Simulation summary

Task: estimate the PET-OMAD-S (machine-learned potential) result for Cd4Te3Se in Amm2.
Answer: volume per atom 34.4 Å³ per atom

Task: estimate the PET-OMat-S (machine-learned potential) result for Cu2SnS3 in Imm2.
Answer: volume per atom 20.4 Å³ per atom
Experimentally, Cu2SnS3 (Cc) has a volume of 20.11 Å³/atom (diffraction).

Q: What does HISS give for Pt in I4/mmm?
A: The volume per atom is 15.1 Å³ per atom.
Experiment gives Pt (Fm-3m) a volume of 15.08 Å³/atom (diffraction).

Q: What does r2SCAN+SOC give for tetragonal CaYPt₂ in P4/mmm, #123?
A: The volume per atom is 21.1 Å³ per atom.